Simulation summary

Li2CuSn (F-43m)
functional: r2SCAN
bulk modulus: 58 GPa

orthorhombic chromium nitride (Pmmn)
functional: PBE
bulk modulus: 251 GPa
lab value: CrN (Pnma): bulk modulus = 262 GPa (powder, 295 K, synchrotron XRD in a diamond-anvil cell)

VMoN2 (P-6m2)
functional: PBE
bulk modulus: 339 GPa

LaMn2GeSi (I4mm)
functional: r2SCAN
bulk modulus: 83 GPa

MgHfS3 (Fddd)
functional: r2SCAN
bulk modulus: 55 GPa

BaLaF5 (C2/c)
functional: r²SCAN+rVV10
bulk modulus: 69 GPa

EuPb (P4/mmm)
functional: r2SCAN
bulk modulus: 39 GPa

Heusler Rh2CuSn (Fm-3m)
functional: r2SCAN
bulk modulus: 200 GPa

Rb2ZrO3 (Cmcm)
functional: r²SCAN+rVV10
bulk modulus: 53 GPa

CsCl-type SmRh
functional: PBE
bulk modulus: 102 GPa

W2Cr7Os3C8 (P-6m2)
functional: r2SCAN
bulk modulus: 369 GPa

MnCoRhSb (F-43m)
functional: r2SCAN
bulk modulus: 173 GPa

ReGaSi (P4/mmm)
functional: r2SCAN
bulk modulus: 228 GPa

La4Y2Pb2C (I4/mmm)
functional: r²SCAN+rVV10
bulk modulus: 53 GPa

Au2Sn2Bi (P63/mmc)
functional: r2SCAN
bulk modulus: 77 GPa

PbO2 (Pnma)
functional: r²SCAN+rVV10
bulk modulus: 52 GPa
lab value: bulk modulus = 225 GPa (PbCl2 type)

Ba2SrV2O8 (R3m)
functional: r²SCAN+rVV10
bulk modulus: 87 GPa

TiRe2Co3P3 (Amm2)
functional: r2SCAN
bulk modulus: 271 GPa

Pt5SnSi (P4/mmm)
functional: r2SCAN
bulk modulus: 224 GPa

LaPtSi2 (Cmcm)
functional: r2SCAN
bulk modulus: 125 GPa

BaAgTeF (P4/nmm)
functional: r²SCAN+rVV10
bulk modulus: 49 GPa

EuNiGe (P21/c)
functional: r2SCAN
bulk modulus: 62 GPa

ThAu2Ge2 (C2/m)
functional: r2SCAN
bulk modulus: 105 GPa

ScW3OsB5 (Cmcm)
functional: r2SCAN
bulk modulus: 311 GPa

Hg2GeSe4 (I-4)
functional: r²SCAN+rVV10
bulk modulus: 39 GPa

La3Mo4O16F (P-1)
functional: r²SCAN+rVV10
bulk modulus: 66 GPa

NaBC2 (C2)
functional: r2SCAN
bulk modulus: 142 GPa

SrZn2As2 (P-3m1)
functional: r2SCAN
bulk modulus: 62 GPa

BeCN2 (Pna21)
functional: r2SCAN
bulk modulus: 327 GPa

Ta3ReB4 (Immm)
functional: PBE
bulk modulus: 270 GPa

Zr2CN (R-3m)
functional: r2SCAN
bulk modulus: 247 GPa

CeReFeB6 (Imm2)
functional: r2SCAN
bulk modulus: 262 GPa